We ran r2SCAN on the (010) surface of CrTiZrN3 in Imm2 (8.8 Å film) (remark: doubtful: it includes the strain energy of another functional's geometry) and found that its γ_surf is 1.3 J m-2. When monoclinic Sb₄Se₃Te₃ in C2/m is calculated with PET-OMat-S+D3(BJ) (machine-learned potential), the volume is 29 Å^3/atom. When orthorhombic TiVGe₄ in F222 is calculated with SevenNet-l3i5 (machine-learned potential), the volume is 16 Å^3/atom. We ran PBEsol on monoclinic SnSi₃CGe₃ in Cm and found that its volume is 20 Å^3/atom. We ran MACE-MPA-0 (machine-learned potential) on the trigonal K₂PtC₂(112̄0) surface in P3̄m1 (10.2 Å thick) and found that its γ_surf is 0.3 J m-2. We ran LDA on the rhombohedral IGZO(112̄0) surface in R3m (6.6 Å thick) and found that its γ_surf is 1.3 J m-2. We ran HSE06@PBE on SnSi2O6 in C2 and found that its calculated band gap is 5.1 eV. We ran PBE on the rhombohedral PbGeCSi(112̄0) surface in R3m (7.6 Å thick) (remark: doubtful) and found that its WF is 4.2 eV. When an atomically thin sheet of orthorhombic CdSn₅O₆ in Pmm2 (1-layer slab) is calculated with LDA, the calculated band gap is 1.4 eV. When hexagonal PtAg in P6̄m2 is calculated with PBE, the a is 2.810 Å and the unit cell dimension c is 4.814 Å. When an atomically thin sheet of alpha-molybdenum ditelluride (4-layer slab) is calculated with rev-vdW-DF2, the conduction band minimum below the vacuum level is 4.2 eV. As measured, MoTe2 (P63/mmc) has an electron affinity of 4.14 eV (film, 5.6 nm, UPS valence edge combined with the Tauc gap). We ran PBE on a (110) film of Li (about 7 Å thick, with Ca for the outermost Li) and found that its WF is 3.5 eV.